Computed values

formula, space group, system, measured, functional, remark, result
hexagonal Fe3Sn, -, -, "net moment 1.7 μB/atom (at 2 K, by SQUID magnetometry, on a single crystal)", AM05, -, total magnetic moment per atom 1.76 Bohr magnetons per atom
Zr6CoSe2, P-62m, -, -, PBEsol, -, C33 218.2 GPa; C44 78.79 GPa; ν_H 0.274; longitudinal sound speed in the polycrystalline material 5.506 km s⁻¹; isotropic aggregate V_S 3.070 km s⁻¹; elastic-constant Debye temperature T_D 383.3 K
Cu5Ge, R32, -, -, AM05, -, DOS near E_F (about ±0.2 eV) 0.281 states/eV per atom
RbNa2SbSeS3, Cm, keeping the CsNa2SbSeS3 lattice, -, PBEsol, without LO-TO splitting, highest-frequency Γ mode without LO–TO splitting 360 cm-1
Rh2IrSb, I4/mmm, keeping the Rh2CoSb lattice, -, WC, -, DOS near E_F (about ±0.2 eV) 1.363 states/eV per atom; avg. Fermi velocity v_F 2.283 10⁵ m/s
In2GaBBi2Sb2, Pmm2, -, -, HISS, -, volume 29.6 Å³/atom
NaYSeTe, R3m, -, -, PBEsol, -, wavenumber of the lowest-lying optical phonon at the Brillouin zone centre (negative if imaginary) 105.2 cm-1; average lattice thermal conductivity at 300 K 2.346 W m-1 K-1; in-plane (⊥ c) lattice thermal conductivity at 300 K 2.948 W m-1 K-1; c-axis phonon thermal conductivity κ_ph at T = 300 K 1.141 W m-1 K-1; mean κ_lat of the monoisotopic crystal at T = 300 K 2.377 W m-1 K-1
ordered Cu2Sn0.5Si0.5S3, Cm, -, -, MACE-MPA-0 (machine-learned potential), -, volume 19.1 Å³/atom